Simulation summary

Within r²SCAN+rVV10, AlTiS₃ (space group P1̄) is found to have a cell volume per atom of 19.3 A^3/atom.
Within r²SCAN+rVV10, FeMoSi₂N₄F₂ (space group Cm) is found to have a cell volume per atom of 10.7 A^3/atom.
FeGeF₇ (space group P2/m) was studied in r²SCAN+U+rVV10, where its cell volume per atom equals 11.6 A^3/atom.
tellurite (tellurium(IV) oxide) was studied in r²SCAN+D4, where its cell volume per atom equals 15.4 A^3/atom. Experiment gives TeO2 (Pbca) a volume of 15.36 Å³/atom (diffraction).